Computed values

Q: What does r2SCAN give for Sc₃FeO₆ [Cmc2₁, No. 36] (alternating spin-up and spin-down (001) planes)?
A: The ρ is 4.277 g/cm3 and the average nearest-neighbour interatomic distance is 1.976 Å.

Q: What does PBEsol give for lithium nitride (Li₃N) [Cmcm, No. 63]?
A: The volume is 8.4 Å3/atom.
Experiment gives Li3N (P6/mmm) a volume of 11.36 Å³/atom (diffraction).

Q: What does TM give for PtInSi [P4/nmm]?
A: The near-Fermi-level density of states (DOS, window half-width ≈ 0.2 eV) is 0.315 states/eV per atom.

Task: estimate the HSE06+BSE result for K2NiF4-type C2S (at a pressure of 4 GPa).
Answer: n at 589 nm including e–h interaction 1.963
In experiments on Ca2SiO4 (larnite) at ambient pressure, the refractive index is 1.715 (at 589 nm, single tabulated value).

Q: What does SCAN+rVV10 give for Pb₂TaO₄ [I4/mmm, No. 139]?
A: The near-Fermi-level density of states (DOS, window half-width ≈ 0.2 eV) is 0.386 states/eV per atom.

Q: What does mTASK give for Mg₃CdSn₂O₆ [P4mm, No. 99]?
A: The calculated Eg (direct) is 2.384 eV.

Task: estimate the r2SCAN result for TiCuAgF₈ [P3m1, No. 156] (at a pressure of 8 GPa) (remark: doubtful).
Answer: magnetization M 0.09 μB/atom

Q: What does TPSS give for Pd4Mg3Al [Im-3m]?
A: The volume is 15.4 Å3/atom.

Q: What does r2SCAN give for Ti₂Fe₂RhPdAl₂ [P-4m2, No. 115] (remark: doubtful)?
A: The volume is 13.4 Å3/atom.

Task: estimate the PBEsol result for La₄Ir₃Zn [Pmm2, No. 25] (uniaxial strain ε = +4.5% along [100]).
Answer: near-Fermi-level density of states (DOS, window half-width ≈ 0.2 eV) 0.661 states/eV per atom, E_strain 8.410 meV/atom and applied uniaxial stress (σ > 0 for tension) 2.496 GPa

Q: What does HSE06+D3 give for C6H3Cl3 [C2/c] (at 3 GPa)?
A: The lattice constant a is 9.070 Å, the cell parameter along the b axis is 10.83 Å, the unit-cell edge length c is 6.587 Å, the ρ is 2.010 g/cm3, the average nearest-neighbour interatomic distance is 1.311 Å and the smallest first-neighbour distance of hydrogen is 1.079 Å.

Task: estimate the TM result for TlRuCrO₆ [P-31m, No. 162].
Answer: near-Fermi-level density of states (DOS, window half-width ≈ 0.4 eV) 0.650 states/eV per atom, DOS spin polarization near EF 31.26 % and largest local magnetic moment (spin contribution) 1.806 μB